Calculations on LuLaRu$_{6}$Si$_{4}$ (space group P6/mmm) (biaxially strained by -3% in the (0001) plane) with DFT-PBEsol yield a mean atomic volume of 15.4 Å^3/atom.
Calculations on Mg3Bi (space group Pm-3m) with DFT-PBEsol yield a crystallographic density D$_{x}$ of 4.928 g/cm³, a mean nearest-neighbour (NN) spacing of 3.226 Å, a cell parameter a of 4.563 Å and an average distance from the Bi site to its 12 nearest neighbors of 3.226 Å.
Calculations on TiTaCN (space group R3m) (under 4 GPa pressure) with DFT-PBEsol yield a D(E) averaged from about 0.2 eV below to about 0.2 eV above E$_{F}$ of 0.310 states/eV per atom and a mean Fermi speed of 7.204 10⁵ m/s.
As measured, unstrained LaAlO3 (R-3c) has a band gap of 5.6 eV (single crystal, optical measurement). Calculations on cubic LaAlO3 (space group Pm-3m) (-2.25% biaxial strain in the (001) plane) with DFT-r2SCAN yield a calculated min. direct gap of 3.756 eV.
With vdW-DF-cx, we obtain for CdSnO$_{3}$ (space group R32) (remark: doubtful: it includes the strain energy of another functional's geometry) a ΔH$_{f}$ of -1.50 eV atom⁻¹.
With DFT-r2SCAN, we obtain for a nanosheet of ordered Hf$_{0.5}$Ti$_{0.5}$SeTe (remark: doubtful) a work function Φ of 4.97 eV.
With PET-OMat-S+D3(BJ) (machine-learned potential), we obtain for ordered MgS$_{0.25}$Se$_{0.5}$Te$_{0.25}$ (space group Pm) a ΔH$_{f}$ of -1.18 eV atom⁻¹.
Calculations on RhNiCuAl$_{3}$ (space group Amm2) with DFT-PBEsol yield a D(E) averaged from about 0.2 eV below to about 0.2 eV above E$_{F}$ of 0.335 states/eV per atom.